DFT results

Compound & Symmetry & Case & expt. & Functional & Result \\
\hline
Mg$_2$ZrTaN$_4$ & Cmmm & - & - & GGA-PBEsol & electronic density of states near the Fermi level (within about 0.4 eV) 0.115 states/eV per atom; relative energy vs. P2/m ordering -18.58 meV/atom \\
Sn$_2$MnTe$_4$ & C2/m & 120° magnetic spiral & - & optB86b-vdW & electronic density of states near the Fermi level (within about 0.4 eV) 0.453 states/eV per atom; largest atomic spin magnetic moment 3.560 μB; energy relative to the ferromagnetically initialized state -8.550 meV per Mn atom \\
YRuO3 & Pnma & - & ordered moment = 0.33 μB (for Ru, 1.7 K, neutron powder diffraction) & TM & electronic density of states near the Fermi level (within about 0.4 eV) 0.479 states/eV per atom; electron spin polarization in an energy window around E$_F$ -50.41 %; largest atomic spin magnetic moment 0.751 μB \\
Sc$_5$Ga$_3$ & P6$_3$/mcm & - & - & r²SCAN & electronic density of states near the Fermi level (within about 0.4 eV) 0.972 states/eV per atom \\
Ba$_2$Cu$_2$BiAs & P$\bar{6}$m2 & P$\bar{6}$m2 ordering, 0% unlike pairs & - & SOGGA & electronic density of states near the Fermi level (within about 0.4 eV) 0.294 states/eV per atom \\
In3Ga3PSb5 & Pmm2 & -1.2% biaxial strain in the (001) plane & - & GGA-PBEsol & electronic density of states near the Fermi level (within about 0.4 eV) 0.400 states/eV per atom; average in-plane stress (tensile positive) -1.683 GPa \\
Cd$_3$HfRh$_8$ & P3m1 & - & - & r2SCAN+rVV10+SOC & electronic density of states near the Fermi level (within about 0.4 eV) 0.703 states/eV per atom \\
TaTiNbW$_4$Cr & R$\bar{3}$m & R$\bar{3}$m ordering, 0% unlike pairs & - & HSE & electronic density of states near the Fermi level (within about 0.4 eV) 0.646 states/eV per atom \\
NbPt$_4$Se$_8$Te$_2$ & P3m1 & P = 0.5 GPa & - & r2SCAN+rVV10 & electronic density of states near the Fermi level (within about 0.4 eV) 0.318 states/eV per atom \\
Fe$_5$Pd$_6$Ge & Immm & in the Fe$_5$Ni$_6$Ge lattice & - & GGA-PBEsol & electronic density of states near the Fermi level (within about 0.4 eV) 0.757 states/eV per atom; electron spin polarization in an energy window around E$_F$ -27.18 %; largest atomic spin magnetic moment 2.523 μB \\
ZnV2O4 & I41/amd & at 2 GPa & ZnV2O4 (I41/amd) at ambient pressure: ordered moment = 0.65 μB (for V, 1.8 K, neutron powder diffraction) & BEEF-vdW & electronic density of states near the Fermi level (within about 0.4 eV) 0.582 states/eV per atom; largest atomic spin magnetic moment 1.611 μB \\
Rh$_{2}$UGe$_{2}$ & I4/mmm & +1.6% uniaxial strain parallel to [100] & - & HSE12s & electronic density of states near the Fermi level (within about 0.4 eV) 0.359 states/eV per atom; largest atomic spin magnetic moment 2.111 μB \\
Ru$_4$Rh$_2$NiAl$_7$ & C2/m & P = 3 GPa & - & SOGGA & electronic density of states near the Fermi level (within about 0.4 eV) 0.336 states/eV per atom \\
In$_3$Ga$_4$N$_6$As & Cm & - & - & r²SCAN & electronic density of states near the Fermi level (within about 0.4 eV) 0.042 states/eV per atom \\
AgInSe$_2$ & R$\bar{3}$m & - & - & GGA-PBEsol & electronic density of states near the Fermi level (within about 0.4 eV) 0.346 states/eV per atom \\
ordered Sc$_4$As$_{0.5}$P$_{0.5}$Bi$_3$ & Immm & biaxially strained by +1% in the (100) plane & - & GGA-PBEsol & electronic density of states near the Fermi level (within about 0.4 eV) 0.303 states/eV per atom; elastic strain energy 1.846 meV/atom; average in-plane stress (tensile positive) 1.161 GPa \\